rock-salt LiCl (Fm-3m) by PET-OMAD-S+D3(BJ) (machine-learned potential) -> average volume per atom 15.4 A^3/atom; vs experiment: volume 17.00 Å³/atom (diffraction)